* tau-AlMn (P4/mmm): PET-OMat-S (machine-learned potential) C44 119.1 GPa, ν_VRH 0.232, longitudinal sound velocity vl (polycrystalline) 7.139 km s⁻¹, transverse wave speed cT in a polycrystalline solid 4.217 km s⁻¹, Debye temperature derived from elastic moduli 587.2 K
* trigonal ZrHfS3Se (P3m1), +1.2% biaxial strain in the (0001) plane: PBE+D3(BJ) softest optical mode frequency at q = 0 (negative if unstable) 27.12 cm⁻¹
* α-ThSi2-type SrSi2, -1.5% biaxial strain in the (110) plane: RPBE electronic DOS in a window of about ±0.2 eV centered on the Fermi energy 0.317 states/eV per atom, E_strained − E_unstrained 4.061 meV atom⁻¹, ⟨σ∥⟩ (tension positive) -1.937 GPa
* rocksalt MgO: rSCAN volume 9 Å³ per atom [expt.: volume = 9.33 Å³/atom (298 K, diffraction)]